{"compound": "beta-SeO₂", "system": "biaxially strained by +1.6% in the (001) plane", "method": "HSE06+D3(BJ)", "theoretical minimum vertical band gap [eV]": 5.405, "strain energy [meV per atom]": 2.116, "average in-plane normal stress (+ tensile, − compressive) [GPa]": 1.466}
{"compound": "Li₂TlAlSe₄", "space_group": "I4̄, tetragonal", "system": "biaxially strained by -2% in the (001) plane", "method": "DD-PBE0", "theoretical minimum vertical band gap [eV]": 2.488}
{"compound": "CsKPdH₂", "space_group": "R3m, rhombohedral", "system": "in the unit cell of CsRbPdH₂", "method": "rSCAN", "theoretical minimum vertical band gap [eV]": 2.149}
{"compound": "Ba₂BiTaO₆", "space_group": "C2/m, monoclinic", "lab value": "Ba2BiTaO6 (R-3): band gap 3.2 eV (film, 40 nm, optical absorption)", "method": "WC", "theoretical minimum vertical band gap [eV]": 2.505}
{"compound": "Ga₃NO₃", "space_group": "R3̄m, rhombohedral", "system": "in the unit cell of Al₃NO₃", "method": "LDA", "theoretical minimum vertical band gap [eV]": 2.721}
{"compound": "TlVOBr₃Cl", "space_group": "P1, triclinic", "method": "DD-PBE0+SOC", "theoretical minimum vertical band gap [eV]": 1.256}
{"compound": "B₅N₄As", "space_group": "I4̄, tetragonal", "system": "in the unit cell of B₅N₄P", "method": "HSE06", "theoretical minimum vertical band gap [eV]": 4.618}
{"compound": "ordered Ga₀.₅Al₀.₅N", "space_group": "P4̄m2, tetragonal", "system": "biaxially strained by -0.8% in the (001) plane", "method": "QSGW", "remark": "doubtful: the differences between the cells may be largely numerical noise or rounding", "theoretical minimum vertical band gap [eV]": 5.131}
{"compound": "macedonite (PbTiO₃)", "method": "HSE06", "theoretical minimum vertical band gap [eV]": 4.009}
{"compound": "AuAsO2", "space_group": "P21/m", "system": "+0.8% biaxial strain in the (001) plane", "method": "HSE06", "theoretical minimum vertical band gap [eV]": 2.771}
{"compound": "Mg₃NP", "space_group": "Pm3̄m, cubic", "method": "DD-r2SCANH", "theoretical minimum vertical band gap [eV]": 2.749}
{"compound": "anatase-type ZrO₂", "system": "biaxially strained by +1.2% in the (110) plane", "lab value": "unstrained ZrO2 (monoclinic, P21/c): smallest direct gap 5.3 eV (electron energy loss spectroscopy)", "method": "HSE06", "theoretical minimum vertical band gap [eV]": 5.756}
{"compound": "Hf₃SnS₈", "space_group": "P2, monoclinic", "method": "PBEsol", "theoretical minimum vertical band gap [eV]": 0.439}
{"compound": "CdZnSSe", "space_group": "R3m, rhombohedral", "system": "-1.5% uniaxial strain parallel to [0001]", "lab value": "Cd0.5Zn0.5S0.5Se0.5 (wurtzite, P63mc): band gap 2.43 eV (film, 300 K, optical transmission)", "method": "HSE06", "theoretical minimum vertical band gap [eV]": 1.722}
{"compound": "MgZnSSe", "space_group": "Pmm2, orthorhombic", "system": "biaxially strained by +2% in the (001) plane", "method": "PBEsol+D3(BJ)", "theoretical minimum vertical band gap [eV]": 1.879}
{"compound": "KCdTlCl₆", "space_group": "P312, trigonal", "method": "HSE06", "theoretical minimum vertical band gap [eV]": 3.753}